Computed values

[PET-OMAD-S+D3(BJ) (machine-learned potential)] RbBaSbCl6 (space group P312) (remark: doubtful: it relaxed to a cell whose proportions differ from the given one's by over 8%): Voigt–Reuss–Hill shear modulus = 3.97 GPa, Young's modulus (Voigt–Reuss–Hill average) = 10.99 GPa, elastic tensor component C11 = 29.45 GPa, elastic tensor component C12 = 21.15 GPa, elastic tensor component C13 = 12.20 GPa, elastic tensor component C33 = 13.01 GPa
[r2SCAN] Cs2Rb2HFBr2 (space group P2/m): ε∞ (isotropic average) = 2.498, n∞ (orientational average) = 1.581
[r2SCAN+rVV10] TiSTe (space group P-6m2): ΔEf = -1.0 eV per atom
[r2SCAN] Ca2Zn4B4ON (space group Cmmm): density of states N(E) averaged over approximately EF ± 0.4 eV = 0.218 states/eV per atom
[r2SCAN] Zr2N2O (space group I4/mmm), ε_biax = +1.6% in the (001) plane: strain energy per atom = 5.575 meV atom⁻¹, direction-averaged in-plane stress σip (positive for tension) = 3.236 GPa
[LC-ωPBE] Ga2SeTe2 (space group Imm2), +1% biaxial strain in the (001) plane: computed band gap Eg = 6.5 eV; vs measured: unstrained Ga2SeTe2 (defect zincblende, vacancies without long-range order, F-43m): band gap = 1.27 eV (optical transmission and reflectance)
[r2SCAN] otavite (cadmium carbonate) (space group R-3c), at 4.5 GPa: Voigt–Reuss–Hill shear modulus = 38.40 GPa, Young's modulus (Voigt–Reuss–Hill average) = 104.7 GPa, elastic tensor component C11 = 228.4 GPa, elastic tensor component C12 = 126.5 GPa, elastic tensor component C13 = 104.3 GPa
[r2SCAN+D3(BJ)-ATM] 15R-silicon carbide, at 10 GPa: ε∞ (isotropic average) = 6.517, n∞ (orientational average) = 2.553, optical birefringence (extraordinary minus ordinary) = 0.044; vs measured: SiC (15-layer polytype, R3m): size of the birefringence = 0.0474 (doped, at 584 nm, interference fringes in a prism); SiC (15R, R3m) at ambient pressure: electronic permittivity = 6.52 (in the basal plane, 300 K), refractive index = 2.69 (at 589.5 nm, along c, 300 K)
[SOGGA] Cd4SnTe5 (space group R-3m), using the Pb4SnTe5 cell parameters: density of states N(E) averaged over approximately EF ± 0.2 eV = 0.239 states/eV per atom
[HSE06] AuNi3 (space group Pm-3m), on the lattice of AuCu3: total magnetic moment per atom = 0.6 μB/atom; vs measured: unstrained Ni0.75Au0.25 (alloy, Fm-3m): saturation moment per atom = 0.32 μB (quenched solid solution, from saturation magnetisation extrapolated to 0 K)
[PBEsol] YSi2TaS8 (space group I-4m2) (remark: without LO-TO splitting): highest-frequency Γ mode without LO–TO splitting = 605 cm-1
[PBEsol] Ba2SrInO (space group P4/mmm): ΔEf = -1.3 eV per atom